| Compound | Symmetry | System | Functional | Remark | Result | experiment |
|---|---|---|---|---|---|---|
| La2CoAg | P21/m | - | DFT (r2SCAN) | - | D(E) averaged from about 0.2 eV below to about 0.2 eV above EF 0.700 states/eV per atom | - |
| rosiaite-type lead metaantimonate | - | - | DFT (PBEsol) | - | mean atomic volume 14.7 A^3/atom | volume 14.49 Å³/atom (diffraction) |
| Ga2Al3NSb4 | R3m | - | DFT (LDA) | - | calculated VBM–CBM gap 0.00 eV | - |
| Sc2Bi2Sb2Te9 | Cm | at a pressure of 2 GPa | r²SCAN+D3(BJ) | - | longest Sc–neighbour distance in the first coordination sphere 2.990 Å; volume change -5.567 % | - |
| Cd3S2Se | P63mc | at a pressure of 2 GPa | G0W0+BSE | - | median ħω of optical transitions 4.885 eV | - |
| KScHf2O6 | P4/mmm | at a pressure of 6 GPa | AM05 | - | calculated smallest valence-to-conduction band gap at the same k-point 2.146 eV | - |
| RbNa2Au3BiAs | R3m | - | SevenNet-0 (machine-learned potential) | doubtful: it relaxed to a cell whose proportions differ from the given one's by over 8% | mean atomic volume 28.1 A^3/atom | - |
| NbWMo2Se8 | Imm2 | - | vdW-DF-cx | - | D(E) averaged from about 0.4 eV below to about 0.4 eV above EF 0.284 states/eV per atom | - |